Simulation summary

Within PBEsol, In4AlPAs4 (Cm) (-3% biaxial strain in the (010) plane) (remark: doubtful: the gap is so narrow that the bands may be inverted) is found to have a hole mass (harmonic mean over directions) of 0.062 m_e. BAl2PAs2 (Imm2) was studied in PBE, where its bulk modulus equals 86 GPa. Within PBEsol, TaNbP2 (Pc) (-0.75% biaxial strain in the (001) plane) is found to have a longest distance from Nb to its first shell of neighbours of 2.514 Å and a strain normal to the (001) plane of 0.657 %. Within PBEsol, Mn2Sb (P4/nmm) (spins alternating (110) planes) is found to have a density of 8.271 g/cm³ and a mean distance to the nearest neighbour of 2.600 Å. In the lab, Mn2Sb (tetragonal, P4/nmm) shows a density of 7 g/cm³ (298 K). Within r²SCAN+rVV10, Al2Cu (P4/mmm) is found to have a volume of 16 Å³/atom. Measurements on Al2Cu (I4/mcm) find a volume of 14.96 Å³/atom (diffraction). Hg5S3Se2 (R-3m) was studied in MACE-MPA-0 (machine-learned potential) (remark: without LO-TO splitting), where its top optical phonon equals 202 cm-1. Within WC, CoFe (R-3m) is found to have a net moment of 1.9 μB/atom. When CoFe (CsCl type (B2), Pm-3m) is measured, the saturation moment per atom is 2.35 μB (atomically ordered). Within PBE, NaNCO (R3m) (+1.6% uniaxial strain along [0001]) is found to have a lowest optical phonon at the zone centre (negative if imaginary) of 108.1 cm⁻¹, a mean electronic relative permittivity of 2.138, a long-wavelength refractive index (mean over directions) of 1.462 and a birefringence (extraordinary less ordinary index) of 0.254. In the lab, unstrained NaNCO (F5_1 type, R3m) shows a refractive index of 1.627 (at 589 nm, along c). Within PBEsol+D3, Al3P2As (Imm2) is found to have a volume of 21 Å³/atom. Within PBE0, Hf3ZrO8 (Amm2) is found to have a theoretical band gap of 6.8 eV. Within PBE, B2NP (P3m1) is found to have a mean electron mass of 0.42 m_e. Au2Cl3 (R-3c) was studied in PBE+D3(BJ), where its density of states within about 0.2 eV of the Fermi level equals 0.860 states/eV per atom. D023 HfAl3 was studied in vdW-DF-cx, where its density of states within about 0.2 eV of the Fermi level equals 0.287 states/eV per atom. Within GW (G0W0@PBE), InAl3P4 (R3m) (+1.5% biaxial strain in the (10-10) plane) is found to have a theoretical band gap of 1.8 eV. Within MACE-MPA-0 (machine-learned potential), RuFe2Co (P4/mmm) is found to have an elastic constant C44 of 132.9 GPa. Sc3Ga2AlN6 (P3m1) (+3% biaxial strain in the (0001) plane) was studied in WC, where its theoretical band gap equals 2.0 eV.